- SrAl$_{2}$Ga$_{2}$ (space group P-3m1): PET-MAD-S 1.6 (machine-learned potential) volume per atom 24.0 Å³ per atom
- LiGdOS (space group P4/nmm), biaxial ε$_{∥}$ = +0.5%, (001) plane: MACE-MPA-0 (machine-learned potential) E$_{strained}$ − E$_{unstrained}$ 0.444 meV atom⁻¹, mean in-plane stress σ$_{∥}$ (positive = tensile) 0.866 GPa
- ordered AlP$_{0.5}$As$_{0.5}$ (space group Pmn2$_{1}$), biaxial ε$_{∥}$ = +1.6%, (001) plane: GGA-PBEsol (remark: without LO-TO splitting) highest Γ-point phonon frequency 408 1/cm
- Pb$_{2}$ZrSnO$_{6}$ (space group P4/mmm), at a pressure of 8 GPa: r²SCAN lattice constant a 4.075 Å, c 8.085 Å, volumetric mass density 8.909 g/cm³, avg. NN distance r$_{NN}$ 2.186 Å, minimum first-shell distance around Pb 2.848 Å, maximum first-shell Pb–neighbour separation r$_{max}$ 2.892 Å
- Sn3N4 (space group P31c): GGA-PBE lowest Γ-point phonon frequency excluding acoustic modes (imaginary reported as negative) 65.28 1/cm
- ThSbTe (space group P4/nmm): AM05 DOS within ~0.2 eV of E$_{F}$ 0.493 states/eV per atom
- TaNbO$_{5}$ (space group C2/m), [010] axis strained uniaxially by -1.2%: r²SCAN maximum first-shell Ta–neighbour separation r$_{max}$ 2.160 Å, mean ε$_{trans}$ 0.206 %
- MgFe$_{2}$O$_{4}$ (space group I4$_{1}$/amd), biaxial ε$_{∥}$ = +0.8%, (100) plane: SevenNet-0 (machine-learned potential) volume per atom 11.3 Å³ per atom; vs measured: unstrained MgFe2O4 (P4122): volume = 9.98 Å³/atom (diffraction)